DFT-r2SCAN gives PtPdZnGa [P4mm] (on the lattice of PtPdAgGa) a bulk modulus of 122 GPa.

Experimentally, CoSn2 (I4/mcm) has a = 6.365, c = 5.457 Å (diffraction). DFT-r2SCAN gives CoSn2 [#140] a lattice constant a of 6.316 Å, a lattice constant c of 5.429 Å, a density of 9.088 g/cm³ and a mean distance to the nearest neighbour of 2.716 Å.

DFT-HSE06 predicts that LuBiO4 [#88] (remark: doubtful) has a hole mass (harmonic mean over directions) of 2.826 m_e.

DFT-HSE06 gives CuHg2AlTe4 [#31] (-1% [100] uniaxial strain) a calculated smallest direct gap of 0.936 eV and a median energy of the optical transitions of 4.186 eV.

HSE06+D3 gives Al3GaGe4Se4 [#12] a volume of 25.0 Å³/atom.

PBEsol+D3 gives LaAgIn2Al [#119] a density of states within about 0.2 eV of the Fermi level of 0.247 states/eV per atom.

DFT-r2SCAN gives CrMo2C2 [#166] (lattice fixed to that of VMo2C2) a mean distance to the nearest neighbour of 2.099 Å and a mean distance from the Cr site to its 6 nearest neighbours of 2.101 Å.

DFT-PBEsol predicts that Ba4Pd [#221] (lattice fixed to that of Ba4Ni) has a Poisson's ratio (Hill average) of 0.263, a longitudinal speed of sound in a polycrystal of 2.635 km/s, a transverse speed of sound in a polycrystal of 1.494 km/s and an elastic Debye temperature of 137.6 K.

In experiments on Be2C (Fm-3m), the volume is 6.77 Å³/atom (diffraction). AFQMC predicts that antifluorite Be2C has a volume of 6.8 Å³/atom.

SCAN+rVV10 predicts that HfZrTi2S4Se4 [#12] (at p = 1 GPa) has a volume of 21.7 Å³/atom.

DFT-PBEsol gives CaPd4O8 [#166] (under biaxial strain of +1.5% in the (0001) plane) (remark: doubtful: the average over energy may be far from the value at the Fermi level itself, and can even change the other way) a density of states within about 0.4 eV of the Fermi level of 0.743 states/eV per atom.

r2SCAN+rVV10 predicts that W3Se2Te4 [#187] has a lattice constant a of 3.457 Å, a lattice constant c of 21.56 Å, a density of 9.078 g/cm³ and a mean distance to the nearest neighbour of 2.664 Å.

PET-OMat-S (machine-learned potential) gives Na2InAlTe4 [#82] (remark: doubtful: it relaxed to a cell whose proportions differ from the given one's by over 8%) an elastic constant C44 of 10.63 GPa, a Poisson's ratio (Hill average) of 0.348, a longitudinal speed of sound in a polycrystal of 2.812 km/s, a transverse speed of sound in a polycrystal of 1.359 km/s and an elastic Debye temperature of 136.0 K.

DFT-r2SCAN predicts that FePdPt2Ni4 [P-4m2] (at 3 GPa) has a net magnetic moment of 0.92 μB/atom.

PET-OMat-S (machine-learned potential) gives Na2In2S3Te [C2] a shear modulus (Hill average) of 8.91 GPa, a Young's modulus (Hill average) of 24.01 GPa, a Poisson's ratio (Hill average) of 0.347, a longitudinal speed of sound in a polycrystal of 3.323 km/s, a transverse speed of sound in a polycrystal of 1.606 km/s and an elastic Debye temperature of 172.9 K.

PBEsol+DMFT gives MnPt7 [#139] (+0.5% [110] uniaxial strain) a largest lasting moment of a d shell in the paramagnet of 3.942 μB and a largest instantaneous moment of a d shell of 4.049 μB.

Experiment gives BaO (phase not stated) at ambient pressure an electron mass of 0.59 m_e (600 K, Hall mobility). TASK predicts that B8 BaO (at p = 4 GPa) has a mean electron effective mass of 0.50 m_e.

mBJ predicts that Pb3Be2S5 [#12] has a hole mass (harmonic mean over directions) of 0.534 m_e.

DFT (LDA) predicts that MnCu2Ga [#123] (remark: not the ground state; doubtful: it relaxed to a cell whose proportions differ from the given one's by over 8%) has a net magnetic moment of 0.52 μB/atom.

r2SCAN-L predicts that SrMg2Nb2O8 [R3m] (remark: doubtful) has a mean electron effective mass of 0.59 m_e.

BLYP gives BaMo2O4 [#141] (remark: doubtful: it includes the strain energy of another functional's geometry) a formation energy of -1.97 eV/atom.

DFT-r2SCAN predicts that NiPd2CuSn4 [#12] has a density of 8.882 g/cm³, a mean distance to the nearest neighbour of 2.607 Å, a lattice constant a of 12.75 Å, a lattice constant b of 4.045 Å, a lattice constant c of 7.009 Å and a β of the conventional cell of 123.1 °.

PET-MAD-S 1.6 (machine-learned potential) predicts that Pb2Cd3SeTe4 [#8] has a lowest optical phonon at the zone centre (negative if imaginary) of 15.99 cm⁻¹.

SCAN gives Ba3OsSb2O6 [P-3m1] a density of states within about 0.4 eV of the Fermi level of 0.357 states/eV per atom.

DFT-r2SCAN gives WV2O6 [#5] (AFM, alternating (110) planes) a calculated smallest direct gap of 0.281 eV.

PET-OMat-S (machine-learned potential) predicts that Ba2Ir3Pt [#15] has a formation energy of -0.19 eV/atom.

PET-OMat-S (machine-learned potential) gives InB6As7 [#146] a formation energy of 0.11 eV/atom.

SevenNet-l3i5 (machine-learned potential) gives Ge3Sn2SeTe4 [Imm2] a volume of 29.5 Å³/atom.

DFT-r2SCAN predicts that Hf2Zr3N4 [#164] (remark: doubtful) has a density of states within about 0.2 eV of the Fermi level of 0.382 states/eV per atom.

rev-vdW-DF2 predicts that Ag2Se3 [#71] (lattice fixed to that of Ag2Te3) has a density of states within about 0.2 eV of the Fermi level of 0.663 states/eV per atom.

DFT (LDA) gives VWCN [#156] (+1.6% [1-100] uniaxial strain) a density of states within about 0.2 eV of the Fermi level of 0.546 states/eV per atom.

SevenNet-0 (machine-learned potential) gives Mg3TaO4 [#65] (lattice fixed to that of Mg3VO4) a bulk modulus of 178 GPa.